Computed values

revTPSS gives cubic YB6 (yttrium hexaboride) [Pm-3m, No. 221] a formation energy of -0.43 eV/atom.
r²SCAN predicts that hexagonal PbTaSe2 [P-6m2, No. 187] has a cohesive energy of 4.71 eV per atom.
SCAN gives tetragonal Tl2Ba2CaCu2O8 (TBCCO-2212) [I4/mmm, No. 139] a theoretical band gap of 0.00 eV.
rev-vdW-DF2 gives rock-salt potassium fluoride a theoretical band gap of 6.09 eV. In experiments on KF (Fm-3m), the band gap is 10.8 eV (rock salt, mostly low-temperature values).
PET-MAD, Reuss's bound at 300 K, on a structure that the potential relaxed and DFT didn't predicts that sinoite (disilicon dinitride oxide) has a bulk modulus of 132 GPa.
r2SCAN+D3 gives rock-salt europium monoselenide a TO phonon at Γ of 140 cm⁻¹. Measurements on it find a zone-centre TO phonon of 127.8 cm⁻¹ (cubic, 300 K, IR measurement).
HSEsol gives zinc-blende AlAs [F-43m] a bulk modulus of 78 GPa. In the lab, it shows a bulk modulus of 77 GPa (zincblende).
RPA predicts that A15 Cr3Ga (with r2SCAN cell and atomic positions) has a formation energy of 0.06 eV/atom. In experiments on it, the formation enthalpy is -47.2 kJ/mol (powder, 298 K, direct synthesis calorimetry).
RPBE predicts that orthorhombic RbCuZrSe3 [Cmcm, No. 63] has a formation energy of -1.08 eV/atom.
B3LYP predicts that layered perovskite strontium pyroniobate [Cmc21, No. 36] has an electronic permittivity of 4.03.
OFR2 gives Na2Ga2GeS6 [Fdd2] a lattice constant a of 12.550 Å, a lattice constant b of 22.432 Å and a lattice constant c of 7.226 Å. Experimentally, it has a = 12.405, b = 22.73, c = 7.274 Å (293 K, diffraction, on the paper's own axes).
BEEF-vdW gives Cs2Hg3S4 [Ibam] a theoretical least direct gap of 1.81 eV. Experimentally, Cs2Hg3S4 (Ibam) has an optical gap of 2.8 eV (roughly, at an unstated temperature).
r2SCAN+D3 predicts that cubic gallium monoarsenide has a lattice constant a of 5.639 Å. As measured, it has a = 5.653 Å (zincblende, 300 K).
GGA-PBEsol gives alpha-trilithium nitride a formation energy of -0.41 eV/atom. Measurements on Li3N (P6/mmm) find a formation enthalpy of -164.56 kJ/mol (298 K).
revPBE predicts that scheelite-type lutetium lithium fluoride has a lattice constant a of 5.261 Å and a lattice constant c of 10.772 Å. When it is measured, a = 5.132, c = 10.59 Å (scheelite type).
LAK gives pyrite-type ruthenia a bulk modulus of 258 GPa. When RuO2 (Pa-3) is measured, the bulk modulus is 399 GPa (cubic Pa-3).